Mg₃Al₂O₆ in R3m, pressure: 12 GPa; GGA-PBEsol; volume per atom: 10 A^3/atom
ScPt₂In₃ in R3m; GGA-PBE; volume per atom: 22 A^3/atom
Fe₂PtNi in Cmmm, -2% isotropic strain within the (010) plane; GGA-PBEsol; volume per atom: 12 A^3/atom
CuZnGaSb2 in Pmmm; GGA-PBE; volume per atom: 22 A^3/atom
CeAu₄Si₂ in Cmmm, -3% isotropic strain within the (100) plane; GGA-PBE; volume per atom: 19 A^3/atom
LiOsGe₂O₆ in Fm3̄m; GGA-PBEsol; volume per atom: 11 A^3/atom
ordered Mg₀.₅Zn₀.₅O in P4/mmm; PET-OMat-S (machine-learned potential); volume per atom: 10 A^3/atom
SnGe₄Si in Imm2, +2% isotropic strain within the (001) plane; SevenNet-l3i5 (machine-learned potential); volume per atom: 25 A^3/atom
cuprite cuprous oxide; PET-OMAD-S (machine-learned potential); volume per atom: 13 A^3/atom [lab value: volume 12.96 Å³/atom (diffraction)]
Li₂Ga in Cmcm; r²SCAN (remark: doubtful); volume per atom: 15 A^3/atom [lab value: volume 15.83 Å³/atom (diffraction)]
Ni₄B₃ in C2/c, +3% isotropic strain within the (100) plane; GGA-PBE; volume per atom: 9 A^3/atom [lab value: unstrained Ni4B3 (C2/c): volume 8.52 Å³/atom (diffraction)]
AlB₃As₄ in P4̄3m; PET-OMat-S (machine-learned potential); volume per atom: 16 A^3/atom
Sc₃AlO₆ in Cm; GGA-PBE; volume per atom: 12 A^3/atom
ordered Cd₀.₂Hg₀.₈Se in I4̄m2; rev-vdW-DF2; volume per atom: 30 A^3/atom
ordered Hf₀.₅Zr₀.₅GeO₄ in I4̄, -1% isotropic strain within the (001) plane; GGA-PBE; volume per atom: 11 A^3/atom
SiWSe5 in I4mm; GGA-PBEsol; volume per atom: 41 A^3/atom
MnFePd₂ in I4̄m2; PET-OMat-S (machine-learned potential) (remark: not the ground state); volume per atom: 14 A^3/atom
Zr3Nb3C4 in P3m1; LDA; volume per atom: 14 A^3/atom
In₂CS in P3m1, -1% isotropic strain within the (0001) plane; PBEsol+D3(BJ); volume per atom: 20 A^3/atom
SiO2 in P6222, +1.2% biaxial strain in the (10-10) plane; r²SCAN; volume per atom: 14 A^3/atom [lab value: unstrained SiO2 (P6222): volume 13.23 Å³/atom (diffraction)]
NaFeHfO₄ in Pmc2₁; PBE+U; volume per atom: 12 A^3/atom
ordered WSnS₂.₅Se₁.₅ in Cm; rev-vdW-DF2; volume per atom: 23 A^3/atom
NaCuCr₂F₈ in Immm; GGA-PBEsol; volume per atom: 12 A^3/atom
SnPtS₂Se₂ in Pm, pressure: 4 GPa; LDA; volume per atom: 19 A^3/atom
LiInO₂ (lithium indium oxide) in I4₁/amd; PET-MAD-S 1.6 (machine-learned potential); volume per atom: 11 A^3/atom
AgIn₂Sn₂ in Fmm2, pressure: 2 GPa; GGA-PBEsol; volume per atom: 23 A^3/atom
Sr₅V₂Mn₃O₁₅ in P1; PBE+U; volume per atom: 13 A^3/atom
Na₂CdSnO₄ in I4̄m2, pressure: 3 GPa; PET-OMat-S (machine-learned potential); volume per atom: 13 A^3/atom
Ba4Cd3Cr2As6 in Cmcm; GGA-PBE; volume per atom: 28 A^3/atom
TaMo₂Cu₂Al₆ in Cm; revTPSS; volume per atom: 15 A^3/atom
Pd3Cd3P2 in Pm; GGA-PBE; volume per atom: 19 A^3/atom
ordered Sn₀.₁₂₅Ge₀.₇₅Si₀.₁₂₅ in Cm, +3% isotropic strain within the (001) plane; PET-OMAD-S (machine-learned potential); volume per atom: 25 A^3/atom